First-principles data

PBE gives Nd$_{3}$O$_{3}$(BO$_{3}$) in Cmc2$_{1}$ a formation energy of -3.08 eV/atom.

PBE predicts that NaIO4 in P-1 has a formation energy of -0.59 eV/atom. In experiments on NaIO4 (I41/a), the formation enthalpy is -0.741 eV/atom (298 K).

PBE predicts that Li$_{2}$FeCrO$_{4}$ in P2/c has a formation energy of -1.82 eV/atom.

r2SCAN predicts that alpha-MnMoO4 in C2/m has a formation energy of -2.13 eV/atom. As measured, it has a formation enthalpy of -1190 kJ/mol (298 K, thermochemical tables).

r²SCAN+rVV10 gives CsZn3AlSe5 in P222_1, no. 17 a formation energy of -1.00 eV/atom.

r²SCAN+rVV10 predicts that Cs$_{2}$SiP$_{2}$ in Ibam has a formation energy of -0.64 eV/atom.

r²SCAN+U gives Fr$_{2}$MnTeO$_{6}$ in C2/m a formation energy of -1.49 eV/atom.

r²SCAN+rVV10 predicts that TlRe$_{3}$Te$_{4}$Cl$_{2}$ in I$\bar{4}$m2 has a formation energy of -0.42 eV/atom.

PBE gives potassium tetrabromoplatinate (K$_{2}$PtBr$_{4}$) in P4/mmm a formation energy of -1.15 eV/atom. Measurements on it find a formation enthalpy of -915 kJ/mol, or -1.355 eV/atom (298 K).

r2SCAN predicts that La$_{2}$ZrS$_{5}$ in C2/c has a formation energy of -2.24 eV/atom.

r²SCAN+D4 predicts that PH$_{2}$Cl in P2$_{1}$/c has a formation energy of -0.28 eV/atom.

PBE predicts that Sc$_{2}$NiSi in Amm2 has a formation energy of -0.68 eV/atom.

r2SCAN gives SrCoCuP2 in P4/nmm a formation energy of -0.74 eV/atom.

HSE06 predicts that BiCdO$_{2}$I in Cmcm has a formation energy of -0.98 eV/atom.

r²SCAN+rVV10 gives Cs$_{2}$SiCl$_{6}$ in Fm$\bar{3}$m a formation energy of -1.89 eV/atom.

HSEsol gives RbK2AlP2 in Ibam, no. 72 a formation energy of -0.54 eV/atom.